Computed values

ordered LiZnAs0.25P0.75 (No. 215) by DFT (r2SCAN) => B_0 68 GPa
α-cristobalite GeO2 (P41212), neutral O interstitial, 24-atom cell by PBE0@PBE => calculated widest gap in the density of states around E_F 4.799 eV, calculated HOMO-LUMO gap 4.799 eV; vs measured: undoped GeO2 (rutile, P42/mnm): band gap = 4.68 eV (10 K, optical absorption)
BaSrZnWO6 (No. 216) by WC => formation energy from the elements -2.52 eV/atom
Hg3S2Se (No. 8), (010) slab, 19.0 Å thick layer by PBE+D3 => E_surf 0.33 J/m²
ordered Ta1.5Nb1.5CB2 (No. 164), P_C, substitution level 1/6 by SevenNet-l3i5 (machine-learned potential) => energy of substitution -0.13 eV
TiMoSe4 (No. 187) by DFT-LDA => mean density of states in a window of roughly ±0.4 eV centred on E_F 0.295 states/eV per atom
ordered ZnHf0.25Zr0.75O3 (No. 146) by SevenNet-l3i5 (machine-learned potential) => B_0 145 GPa
BPC2 (No. 17), (110) slab, 11.4 Å thick layer by DFT (PBEsol) => average distance from each atom to its closest neighbor 1.646 Å, slab thickness d between the centres of the outermost atoms 10.62 Å, min. internuclear distance 1.483 Å
HfNbCN (No. 123) by BLYP => mean density of states in a window of roughly ±0.4 eV centred on E_F 0.392 states/eV per atom
AlGa5N6 (No. 157) by DFT (PBE) => calculated bandgap 2.09 eV
GeP3 (R-3m), (10-11) surface, 5.1 Å film by DFT (PBEsol) => electron work function 4.16 eV
GaAl2PAs2 (No. 44), (010) slab, 12.0 Å thick layer by HSE06@PBE => E_vac − E_CBM 3.87 eV